Simulation summary

compound & symmetry & case & expt. & method & remark & result \\
\hline
SrSn2Se3 & - & (010) film, about 11 Å thick (on the ordered crystal's own axes), with Te for the outermost Se & - & HSE12 & - & ionization energy 4.86 eV \\
ordered Zr0.5Ti0.5Pd (110) & #123 & 10.8 Å film & - & DFT (r2SCAN) & - & mean distance to the closest neighbouring atom 2.677 Å; film thickness measured between the outermost atomic centers 8.997 Å; shortest interatomic contact 2.522 Å \\
Sn4Pd & #68 & - & formation enthalpy = -135 kJ/mol, or -0.2798 eV/atom & BEEF-vdW & - & formation energy from the elements -0.20 eV/atom \\
Zr2Ir6B & Fm-3m & (111) surface, 13.9 Å film & - & HSEsol & - & calculated E_g 0.00 eV \\
MgCd3SeTe3 & Pmm2 & neutral Cd vacancy (site 2 of 3), 32-atom cell, from the pure elements & - & DFT (r2SCAN) & - & defect formation enthalpy ΔH_f 3.27 eV \\
CrWO4 & #65 & Sb-for-W substitution (Sb_W), 1 in 4 & - & DFT-PBEsol & not the ground state & ΔE_sub 2.31 eV \\
LaIn3Bi2 & C2/c & (001) surface, 13.8 Å film & - & DFT-PBEsol & - & E_vac − E_F 4.00 eV \\
ordered In0.5Al0.5P0.5As0.5 & #115 & Cd-for-Al substitution (Cd_Al), 25% Cd & - & DFT (r2SCAN) & - & lattice parameter a 4.102 Å; cell length c 11.80 Å; average distance from the impurity site to the 4 nearest atoms 2.598 Å; relative change in mean atomic volume 2.603 % \\